Calculations on PbRhTiLi [F-43m, cubic] (-0.5% uniaxial strain parallel to [001]) with HSE06 yield a calculated lowest direct bandgap of 1.970 eV. Calculations on Cd₄MgS₃Te₂ [I-4m2, tetragonal] with PET-OMat-S (machine-learned potential) (remark: without LO-TO splitting) yield a highest phonon wavenumber at q = 0 (without LO–TO splitting) of 294 cm^-1. With RPA@r2SCAN, we obtain for AlV₂ [I4/mmm, tetragonal] an enthalpy of formation of -0.20 eV per atom. With rVV10, we obtain for Te₂P₂S [R-3m, rhombohedral] (remark: without LO-TO splitting) a highest phonon wavenumber at q = 0 (without LO–TO splitting) of 315 cm^-1. With PBEsol, we obtain for 10H-SiC [P3m1] (+1% biaxial strain in the (10-10) plane) (remark: without LO-TO splitting) a highest phonon wavenumber at q = 0 (without LO–TO splitting) of 921 cm^-1. In the lab, unstrained SiC (3-layer polytype, F-43m) shows a highest zone-centre phonon of 795 cm⁻¹ (Raman). Calculations on TiIn₂Cl₆ [C2/m, monoclinic] with LDA (remark: doubtful) yield an average electron effective mass of 1.21 m_e. With DD-RSH-CAM, we obtain for Sr₂KO₆I [R-3, rhombohedral] a calculated band gap of 7.09 eV. With PBEsol, we obtain for PtNiNb [C2/c, monoclinic] (+4.5% biaxial strain in (001), no Poisson relaxation) a lowest optical-branch frequency at the BZ center (negative for an imaginary mode) of 77.24 cm^-1. Calculations on BaSeSO₆ [R3, rhombohedral] (+1.6% biaxial strain in (0001), no Poisson relaxation) with HSE06+D3 (remark: doubtful: a control may not isolate what it is meant to, or may not be quite as described; without LO-TO splitting) yield a highest phonon wavenumber at q = 0 (without LO–TO splitting) of 1261 cm^-1. With LAK, we obtain for AlCsH₂ [Cmcm, orthorhombic] an average electron effective mass of 0.32 m_e. Calculations on Pt₂Ta₂HfS₁₀ [C2/m, monoclinic] with rVV10 yield a bulk modulus of 45 GPa. With HSE06, we obtain for hexagonal CdS (-1.5% uniaxial strain parallel to [1-100]) (remark: without LO-TO splitting) a highest phonon wavenumber at q = 0 (without LO–TO splitting) of 297 cm^-1. Experiment gives CdS (F-43m) a highest zone-centre phonon of 246 cm⁻¹ (film, 4.1 nm, 100 K, in situ resonant Raman).